Computed values

We ran PET-OMat-S (machine-learned potential) on Cs3RbRhO4 [Cm] (+5.4% shear strain between [010] and [100]) and found that its total energy per atom referenced to zero strain is 1.386 meV/atom and its stress in shear is 0.314 GPa. When Zr6AuSn [Pm-3] is calculated with PET-OMAD-S (machine-learned potential), the vL (polycrystal) is 4.516 km s⁻¹, the polycrystalline transverse sound velocity is 2.405 km s⁻¹ and the ΘD (elastic) is 290.9 K. We ran r²SCAN+D3(BJ) on C2P2O6S2 [C2/c] (at 6 gigapascals) and found that its mean atomic volume is 12.5 Å^3/atom. When Nb5O2 [I4/mmm] is calculated with rVV10, the theoretical band-gap energy is 0.00 eV. When YNiMn [Pmma] is calculated with PET-OMat-S (machine-learned potential), the mean atomic volume is 17.5 Å^3/atom. When Li8SnGeO8 [Amm2] (applied [010]–[001] shear of +3%) is calculated with r²SCAN, the absorption edge at α = 10 μm⁻¹ is 4.601 eV, the reflectance at 589 nm is 7.716 %, the real part of the complex refractive index at 589 nm is 1.769, the k (589 nm) is 0.000, the real part of the complex refractive index at 193 nm is 1.903 and the k (193 nm) is 0.317. When hexagonal MnNiSi (at 6 gigapascals) is calculated with HSE06, the average DOS within approximately ±0.2 eV of the Fermi level is 0.246 states/eV per atom, the spin polarization P close to the Fermi level is -26.32 % and the largest local magnetic moment (spin contribution) is 3.974 μB. When NiAs-type MgTe is calculated with LDA (remark: doubtful: it includes the strain energy of another functional's geometry), the E − E(P-3m1) is -77.66 meV/atom. We ran CHGNet 0.3.0 (machine-learned potential) on Hf2NiCu3AlGa [P3m1] (at 5 GPa) and found that its mean atomic volume is 14.5 Å^3/atom. We ran PBEsol on Ni2CuAl4 [I4/mmm] (remark: doubtful) and found that its arithmetic mean of the Voigt and Reuss shear moduli is 58.78 GPa, its VRH Young's modulus is 150.6 GPa, its elastic stiffness coefficient c11 is 188.0 GPa, its elastic stiffness coefficient c12 is 66.68 GPa, its elastic stiffness coefficient c33 is 185.6 GPa and its VRH Poisson's ratio is 0.281. We ran r²SCAN on Ge3SeTe2 [I4/mmm] and found that its median photon energy hν for optical transitions is 1.294 eV. We ran LDA on CClN [P4/nmm] and found that its theoretical lowest direct bandgap is 6.145 eV. We ran LDA on BaCo6As2 [P4/mmm] (+2.4% isotropic strain within the (001) plane) and found that its average DOS within approximately ±0.2 eV of the Fermi level is 1.125 states/eV per atom, its spin polarization P close to the Fermi level is -25.44 % and its largest local magnetic moment (spin contribution) is 1.686 μB. When Zn4N [Pm-3m] is calculated with MS-PBEl, the average DOS within approximately ±0.2 eV of the Fermi level is 0.323 states/eV per atom. We ran MS2 on GeSe2 [Pa-3] and found that its average DOS within approximately ±0.4 eV of the Fermi level is 0.301 states/eV per atom. When CCl2F3I [Cmce] (-2.4% uniaxial strain along [001]) is calculated with rev-vdW-DF2, the theoretical lowest direct bandgap is 2.113 eV. We ran HSE06+D3(BJ) on C6H14P4O4Te2 [P-1] (+1.2% biaxial strain in the (001) plane) and found that its average electron effective mass is 0.85 m_0. When Na2VS2F [C2/m] (at 4 gigapascals) is calculated with HSE06 (remark: doubtful), the theoretical band-gap energy is 1.61 eV. We ran MACE-MPA-0 (machine-learned potential) on Fe3PdTe8 [C2/m] and found that its arithmetic mean of the Voigt and Reuss shear moduli is 13.54 GPa, its VRH Young's modulus is 35.94 GPa, its VRH Poisson's ratio is 0.327, its vL (polycrystal) is 2.705 km s⁻¹, its polycrystalline transverse sound velocity is 1.371 km s⁻¹ and its ΘD (elastic) is 156.7 K. When SrRhO3 [Imma] is calculated with TASK, the largest local magnetic moment (spin contribution) is 0.620 μB. When MgAl2SnO6 [P-3m1] is calculated with evGW0@r²SCAN, the theoretical lowest direct bandgap is 2.973 eV and the median photon energy hν for optical transitions is 13.89 eV. When Ta2V3W [R-3m] (-1% isotropic strain within the (11-20) plane) is calculated with LDA, the total energy per atom referenced to zero strain is 3.236 meV/atom and the avg. in-plane stress (+ = tension) is -3.568 GPa. We ran r²SCAN on Zr2PtNi3Si4 [P-4m2] and found that its bulk modulus B is 190 GPa. We ran HSE06 on In2Sb2Se3Te3 [Imm2] (remark: doubtful: it includes the strain energy of another functional's geometry) and found that its formation energy per atom is -0.09 eV atom⁻¹. We ran r²SCAN on Hf2TiCrN4 [Imma] (Imma atomic arrangement with 46% mixed pairs) and found that its ρ_calc is 10.21 g/cm³, its average nearest-neighbor distance ⟨dNN⟩ is 2.164 angstrom, its cell parameter a is 6.152 angstrom, its unit cell dimension b is 6.200 angstrom and its c is 8.749 angstrom. When RbKBi2P2O [I4mm] is calculated with PBEsol, the formation energy per atom is -0.40 eV atom⁻¹. We ran rVV10 on UNI [P4/nmm] and found that its mean atomic volume is 24.5 Å^3/atom. When it is measured, the volume is 24.43 Å³/atom (diffraction). We ran vdW-DF-C09 on Li4CuCl5 [R3m] (remark: doubtful: it includes the strain energy of another functional's geometry) and found that its formation energy per atom is -1.70 eV atom⁻¹. When Sc4ZrAg [P4/mmm] is calculated with MACE-MPA-0 (machine-learned potential), the bulk modulus B is 52 GPa. We ran PBEsol on TiNb2NiSi4 [Pm] and found that its average DOS within approximately ±0.2 eV of the Fermi level is 0.409 states/eV per atom. When Hf2CoIr2NiAl2 [P-4m2] is calculated with PET-OMat-S (machine-learned potential) (remark: without LO-TO splitting), the highest phonon wavenumber at q = 0 (without LO–TO splitting) is 301 1/cm. We ran rSCAN on Zn4S2SeTe [Pm] and found that its theoretical band-gap energy is 1.11 eV.